Formula  Space group  System  Theory  Remark  Result  lab value
CdMn3Se4  P3m1  +2.4% biaxial strain in the (0001) plane  DFT-PBE  -  unit cell dimension a 4.356 Å; unit cell dimension c 13.38 Å; calculated density 4.481 g/cm^3; average nearest-neighbor distance 2.587 Å; shortest Se–X distance (X in the first shell) 2.557 Å; d<sub>max</sub> from Se to its first coordination shell 2.695 Å  -
Ba<sub>2</sub>ScTaO<sub>6</sub>  P4/mmm  (001) in-plane biaxial strain of -2.4%  DFT-PBEsol  doubtful  conduction-band effective mass 0.42 m0  -
In<sub>3</sub>GaP<sub>4</sub>  Amm2  (001) in-plane biaxial strain of +0.75%  DFT (LDA)  -  calculated band gap 0.47 eV  In0.75Ga0.25P (P63mc): band gap 1.6 eV (nanostructure, 10 K, photoluminescence assigned to band-to-band emission)
MoV<sub>3</sub>O<sub>8</sub>  Cm  pressure: 3 GPa  PBE+U  -  near-Fermi-level density of states (DOS, window half-width ≈ 0.4 eV) 0.311 states/eV per atom  -
BaSrZrTiO6  F-43m  -  DFT-PBEsol  -  V/N 13.3 Å3/atom  -
δ-dinickel silicide  -  under biaxial strain of +3% in the (001) plane, other dimensions fixed  PET-MAD-S 1.6 (machine-learned potential)  -  strain energy E<sub>s</sub> 21.51 meV per atom; mean biaxial stress (tension positive) 9.962 GPa  -
rosiaite-type lead metaantimonate  -  -  DFT-PBE  -  orientationally averaged effective hole mass (harmonic average) 0.679 m0  -
LiSb<sub>2</sub>  Cmcm  under biaxial strain of +1.5% in the (100) plane, other dimensions fixed  r2SCAN+D3(BJ)  -  near-Fermi-level density of states (DOS, window half-width ≈ 0.2 eV) 0.319 states/eV per atom  -